First-principles data

Calculations on MgZnSe$_2$ (magnesium zinc selenide) in #8 ((100) plane strained biaxially by -0.8%) with DFT-PBEsol yield a cell volume per atom of 24.1 A^3/atom.
With DFT-PBE, we obtain for GeSc2Te4 in I-4m2 a cell volume per atom of 29.2 A^3/atom.
Calculations on WSiC$_2$ in #186 (+3% [11$\bar{2}$0] uniaxial strain) with DFT-PBE yield a cell volume per atom of 12.0 A^3/atom.
Calculations on WMo$_3$S$_8$ (tungsten molybdenum sulfide) in #44 ((010) plane strained biaxially by +0.5%) with PBE+D3(BJ) yield a cell volume per atom of 17.4 A^3/atom.
Calculations on Ga$_3$AlN$_2$As$_2$ in #35 ((001) plane strained biaxially by -2%) with PBE+D3 yield a cell volume per atom of 16.3 A^3/atom.
With MS2, we obtain for rutile SnO2 in P42/mnm (+3% biaxial strain in the (001) plane) a cell volume per atom of 12.6 A^3/atom. Experiment gives unstrained SnO2 (P42/mnm) a volume of 11.91 Å³/atom (diffraction).
Calculations on Cs2Cu2TiSe4 in P42/mcm (at 2 GPa) with DFT-PBEsol yield a cell volume per atom of 25.0 A^3/atom. As measured, Cs2Cu2TiSe4 (P42/mcm) at ambient pressure has a volume of 27.08 Å³/atom (153 K, diffraction).
With CHGNet 0.3.0 (machine-learned potential), we obtain for TiO2 in Fd-3m a cell volume per atom of 24.7 A^3/atom. Measurements on TiO2 (P42/mnm) find a volume of 10.39 Å³/atom (300 K, diffraction).
Calculations on layered perovskite Na$_2$La$_2$Ti$_3$O$_{10}$ (at 8 GPa) with PET-OMat-S (machine-learned potential) yield a cell volume per atom of 12.0 A^3/atom. In the lab, Na2La2Ti3O10 (I4/mmm) at ambient pressure shows a volume of 12.36 Å³/atom (diffraction).
Calculations on CdHg$_4$S$_5$ (cadmium mercury sulfide) in #160 with PET-OMAD-S (machine-learned potential) yield a cell volume per atom of 25.2 A^3/atom.
Calculations on TlI (thallium iodide) in #216 with DFT-PBEsol yield a cell volume per atom of 57.7 A^3/atom. As measured, TlI (Pm-3m) has a volume of 36.99 Å³/atom (diffraction).
Calculations on Eu$_2$Sr$_3$Sn$_2$P$_6$ (europium strontium tin phosphide) in #55 with PBE+U yield a cell volume per atom of 27.1 A^3/atom.
Calculations on RuCo$_2$Ni$_2$Si$_{10}$ (ruthenium cobalt nickel silicide) in #166 ((0001) plane strained biaxially by +2%) with DFT-PBEsol yield a cell volume per atom of 13.4 A^3/atom.
With DFT-PBE, we obtain for KAlHf$_2$O$_6$ (potassium aluminum hafnium oxide) in #123 a cell volume per atom of 13.5 A^3/atom.
With MACE-MPA-0 (machine-learned potential), we obtain for the Co-Ag-Sn compound Co$_3$Ag$_3$Sn$_2$ in #25 a cell volume per atom of 16.2 A^3/atom.
Calculations on In$_2$AlAs$_3$ (indium aluminum arsenide) in #156 with DFT (LDA) yield a cell volume per atom of 25.5 A^3/atom.